* tetragonal LaRu2Si2Sr [P4mm, no. 99]: PET-OMAD-S (machine-learned potential) (remark: without LO-TO splitting) highest Γ-point phonon frequency 353 cm⁻¹
* tetragonal MoO6W [P4/mmm, no. 123]: PET-OMAD-S (machine-learned potential) (remark: without LO-TO splitting) highest Γ-point phonon frequency 934 cm⁻¹
* Mn3FeNi4 [P2/m]: PET-OMat-S (machine-learned potential) (remark: without LO-TO splitting) highest Γ-point phonon frequency 285 cm⁻¹
* KAlSe2 [I4/mcm]: PBEsol (remark: without LO-TO splitting) highest Γ-point phonon frequency 398 cm⁻¹
* HfPt7 [Fm-3m]: GFN1-xTB (tight binding) (remark: without LO-TO splitting) highest Γ-point phonon frequency 146 cm⁻¹
* tetragonal AgCrZr2 [P4/mmm, no. 123]: MACE-MPA-0 (machine-learned potential) (remark: doubtful: it relaxed to a cell whose proportions differ from the given one's by over 8%; without LO-TO splitting) highest Γ-point phonon frequency 212 cm⁻¹
* ferroelectric lithium niobate: PBEsol (remark: without LO-TO splitting) highest Γ-point phonon frequency 877 cm⁻¹ [experiment: LiNbO3 (R-3): highest zone-centre phonon = 738 cm⁻¹ (powder, Raman scattering)]
* orthorhombic AlIn4P4Sb [Imm2, no. 44]: MACE-MPA-0 (machine-learned potential) (remark: without LO-TO splitting) highest Γ-point phonon frequency 370 cm⁻¹
* monoclinic gallium arsenate [P21/c, no. 14]: PBEsol (remark: without LO-TO splitting) highest Γ-point phonon frequency 791 cm⁻¹
* SiHBr3 [P63], at 8 GPa: HSE06+D3 (remark: without LO-TO splitting) highest Γ-point phonon frequency 2396 cm⁻¹
* monoclinic Al3AsS2Se [Cm, no. 8]: optB88-vdW (remark: without LO-TO splitting) highest Γ-point phonon frequency 447 cm⁻¹
* tetragonal NbTaW6 [P4/mmm, no. 123]: HSE06 (remark: without LO-TO splitting) highest Γ-point phonon frequency 265 cm⁻¹